DFT results

DFT (PBE) gives mercury fluoride (HgF2) in P4/nmm a V/N of 15 Å³/atom. Experiment gives HgF2 (Fm-3m) a volume of 14.17 Å³/atom (diffraction).
r2SCAN+rVV10 gives CsBaBi intermetallic in F-43m a total magnetic moment per atom of 0.0 μ_B/atom.
hybrid DFT (HSE06) predicts that Ti2Br3F3 in Amm2 has a calculated energy band gap of 2.4 eV.
hybrid DFT (HSE06) gives wurtz-stannite Cu2FeS4Si a calculated energy band gap of 2.5 eV.